PBEsol predicts that PtMg in P213 (remark: doubtful: the cell is unstable against strain in DFT) has an elastic constant C11 of 183.2 GPa, an elastic constant C12 of 99.09 GPa and an elastic constant C44 of -37.00 GPa.

PBEsol predicts that TiMoAl2 in I4/mmm (remark: doubtful: the cell is unstable against strain in DFT) has an elastic constant C11 of 148.9 GPa, an elastic constant C12 of 207.6 GPa, an elastic constant C13 of 108.6 GPa, an elastic constant C33 of 240.2 GPa and an elastic constant C44 of 114.9 GPa.

PET-OMAD-S (machine-learned potential) gives WTaAl2 in P4/mmm (remark: doubtful: the cell is unstable against strain in DFT) an elastic constant C11 of 351.0 GPa, an elastic constant C12 of 63.67 GPa, an elastic constant C13 of 125.1 GPa, an elastic constant C33 of 283.0 GPa and an elastic constant C44 of 103.9 GPa.

PBEsol gives ReP2 in P63/mmc (remark: doubtful: the cell is unstable against strain in DFT) an elastic constant C11 of 187.3 GPa, an elastic constant C12 of 223.6 GPa, an elastic constant C13 of 86.17 GPa, an elastic constant C33 of 285.2 GPa and an elastic constant C44 of 56.37 GPa.

PET-OMAD-S (machine-learned potential) predicts that LuYO3 in P3m1 has an elastic constant C11 of 222.8 GPa, an elastic constant C12 of 130.5 GPa, an elastic constant C13 of 125.9 GPa, an elastic constant C33 of 202.3 GPa and an elastic constant C44 of -0.52 GPa.

MACE-MPA-0 (machine-learned potential) predicts that RuGe2 in I4/mmm (remark: doubtful: the cell is unstable against strain in DFT) has an elastic constant C11 of 71.56 GPa, an elastic constant C12 of 124.2 GPa, an elastic constant C13 of 68.31 GPa, an elastic constant C33 of 145.9 GPa and an elastic constant C44 of 52.73 GPa.

PET-OMat-S (machine-learned potential) gives AuBiIn in F-43m an elastic constant C11 of 63.22 GPa, an elastic constant C12 of 61.72 GPa and an elastic constant C44 of -4.57 GPa.

PBEsol gives δ-TiH2 in Fm-3m (remark: doubtful: the cell is unstable against strain in DFT) an elastic constant C11 of 129.8 GPa, an elastic constant C12 of 162.4 GPa and an elastic constant C44 of -14.56 GPa.

PBE predicts that CaSi2 in I4/mmm (remark: doubtful: the cell is unstable against strain in DFT) has an elastic constant C11 of 54.65 GPa, an elastic constant C12 of 20.64 GPa, an elastic constant C13 of -0.11 GPa, an elastic constant C33 of 152.7 GPa and an elastic constant C44 of -22.75 GPa.

PET-OMAD-S (machine-learned potential) gives Ni2In-type Mg2Sn an elastic constant C11 of 56.14 GPa, an elastic constant C12 of 44.13 GPa, an elastic constant C13 of 26.93 GPa, an elastic constant C33 of 73.30 GPa and an elastic constant C44 of -2.15 GPa.

PET-OMat-S (machine-learned potential) gives MgCu2Ge in Fm-3m (remark: doubtful: the cell is unstable against strain in DFT) an elastic constant C11 of 70.96 GPa, an elastic constant C12 of 91.19 GPa and an elastic constant C44 of 24.86 GPa.

PBEsol predicts that tetragonal KHF2 (at 16 GPa) has an elastic constant C11 of 134.3 GPa, an elastic constant C12 of 102.8 GPa, an elastic constant C13 of 87.22 GPa, an elastic constant C33 of 114.2 GPa and an elastic constant C44 of -59.29 GPa.

PBEsol predicts that ZrSiC2 in R3m (remark: doubtful: the cell is unstable against strain in DFT) has an elastic constant C11 of 283.5 GPa, an elastic constant C12 of 93.79 GPa, an elastic constant C13 of 96.72 GPa, an elastic constant C33 of 362.4 GPa and an elastic constant C44 of -18.51 GPa.

PET-OMat-S (machine-learned potential) predicts that Ga2CS in P63/mmc has an elastic constant C11 of 223.1 GPa, an elastic constant C12 of 77.27 GPa, an elastic constant C13 of 45.48 GPa, an elastic constant C33 of 255.9 GPa and an elastic constant C44 of -11.14 GPa.

PBEsol gives CdPbSe2 in P-4m2 (remark: doubtful: the cell is unstable against strain in DFT) an elastic constant C11 of 51.38 GPa, an elastic constant C12 of 31.35 GPa, an elastic constant C13 of 39.73 GPa, an elastic constant C33 of 53.52 GPa and an elastic constant C44 of -16.59 GPa.

PET-OMAD-S (machine-learned potential) predicts that InBSbP in P3m1 (remark: doubtful: the cell is unstable against strain in DFT) has an elastic constant C11 of 166.5 GPa, an elastic constant C12 of 62.85 GPa, an elastic constant C13 of 21.81 GPa, an elastic constant C33 of 79.42 GPa and an elastic constant C44 of -34.71 GPa.

AM05 predicts that AgSn3 in P-3m1 (remark: doubtful: the cell is unstable against strain in DFT) has an elastic constant C11 of 67.24 GPa, an elastic constant C12 of 58.37 GPa, an elastic constant C13 of 43.63 GPa, an elastic constant C33 of 96.36 GPa and an elastic constant C44 of -11.46 GPa.

PET-OMAD-S (machine-learned potential) predicts that YGaN2 in I-42d (remark: doubtful: the cell is unstable against strain in DFT) has an elastic constant C11 of 359.6 GPa, an elastic constant C12 of 107.2 GPa, an elastic constant C13 of 103.3 GPa, an elastic constant C33 of 99.35 GPa and an elastic constant C44 of 68.55 GPa.

SevenNet-0 (machine-learned potential) gives InAuPdAg in P3m1 an elastic constant C11 of 73.76 GPa, an elastic constant C12 of 85.31 GPa, an elastic constant C13 of 71.15 GPa, an elastic constant C33 of 155.0 GPa and an elastic constant C44 of 27.21 GPa.

PBEsol gives InAuPdCu in P3m1 (remark: doubtful: the cell is unstable against strain in DFT) an elastic constant C11 of 100.2 GPa, an elastic constant C12 of 115.8 GPa, an elastic constant C13 of 95.35 GPa, an elastic constant C33 of 209.8 GPa and an elastic constant C44 of 41.53 GPa.

EAM (force field) predicts that TiCoCu2 in P4mm (remark: doubtful: it relaxed to a cell whose proportions differ from the given one's by over 8%) has an elastic constant C11 of 111.1 GPa, an elastic constant C12 of 118.7 GPa, an elastic constant C13 of 102.7 GPa, an elastic constant C33 of 125.2 GPa and an elastic constant C44 of 81.16 GPa.

EAM (force field) gives Ti2TaAl5 in P4/mmm an elastic constant C11 of 100.9 GPa, an elastic constant C12 of 110.5 GPa, an elastic constant C13 of 69.56 GPa, an elastic constant C33 of 74.41 GPa and an elastic constant C44 of 27.17 GPa.

PET-OMAD-S (machine-learned potential) predicts that ScGaAlN3 in P3m1 (on the lattice of ScInAlN3) has an elastic constant C11 of 318.2 GPa, an elastic constant C12 of 85.60 GPa, an elastic constant C13 of 14.14 GPa, an elastic constant C33 of 363.7 GPa and an elastic constant C44 of -191.4 GPa.

PET-OMAD-S (machine-learned potential) gives IrCuIn2 in P4/mmm (remark: doubtful: the cell is unstable against strain in DFT) an elastic constant C11 of 93.20 GPa, an elastic constant C12 of 165.6 GPa, an elastic constant C13 of 126.0 GPa, an elastic constant C33 of 187.7 GPa and an elastic constant C44 of 62.63 GPa.

PET-OMAD-S (machine-learned potential) predicts that Ti3Al in P63/mmc (at 1.5 GPa) has an elastic constant C11 of -115.3 GPa, an elastic constant C12 of 379.0 GPa, an elastic constant C13 of 70.20 GPa, an elastic constant C33 of 191.1 GPa and an elastic constant C44 of 23.40 GPa. As measured, Ti3Al (P63/mmc) at ambient pressure has a C11 of 183.2 GPa (single crystal, rectangular parallelepiped resonance), a C12 of 89 GPa (single crystal, rectangular parallelepiped resonance), a C13 of 62.6 GPa (single crystal, rectangular parallelepiped resonance), a C33 of 225.1 GPa (single crystal, rectangular parallelepiped resonance) and a C44 of 62.4 GPa.

PBEsol predicts that NaAsCO in R3m (remark: doubtful: the cell is unstable against strain in DFT) has an elastic constant C11 of 8.70 GPa, an elastic constant C12 of 20.00 GPa, an elastic constant C13 of 0.25 GPa, an elastic constant C33 of 4.07 GPa and an elastic constant C44 of -5.32 GPa.

PBEsol gives SrGe4 in I4/mmm an elastic constant C11 of 116.5 GPa, an elastic constant C12 of 32.51 GPa, an elastic constant C13 of 41.18 GPa, an elastic constant C33 of 56.83 GPa, an elastic constant C44 of 6.91 GPa and a Drude plasma energy (mean over directions) of 6.449 eV.

PBEsol predicts that CdAuSn in P63/mmc (remark: doubtful: the cell is unstable against strain in DFT) has an elastic constant C11 of 54.38 GPa, an elastic constant C12 of 115.0 GPa, an elastic constant C13 of 60.93 GPa, an elastic constant C33 of 136.4 GPa and an elastic constant C44 of -0.01 GPa.

PET-MAD-S 1.6 (machine-learned potential) gives LaN2 in Fm-3m (remark: doubtful: the cell is unstable against strain in DFT) an elastic constant C11 of 44.50 GPa, an elastic constant C12 of 128.3 GPa and an elastic constant C44 of 63.82 GPa.

PET-OMAD-S (machine-learned potential) gives TiCu in P3m1 an elastic constant C11 of 85.92 GPa, an elastic constant C12 of 132.8 GPa, an elastic constant C13 of 107.8 GPa, an elastic constant C33 of 202.4 GPa and an elastic constant C44 of 37.72 GPa.

PBEsol gives CdS in Cmc21 an elastic constant C11 of 85.42 GPa, an elastic constant C12 of 52.37 GPa, an elastic constant C13 of 45.10 GPa, an elastic constant C33 of 94.49 GPa and an elastic constant C44 of 14.93 GPa.

SevenNet-l3i5 (machine-learned potential) predicts that Ag2CuAl in I-4m2 has an elastic constant C11 of 106.3 GPa, an elastic constant C12 of 111.1 GPa, an elastic constant C13 of 90.44 GPa, an elastic constant C33 of 116.4 GPa and an elastic constant C44 of 16.19 GPa.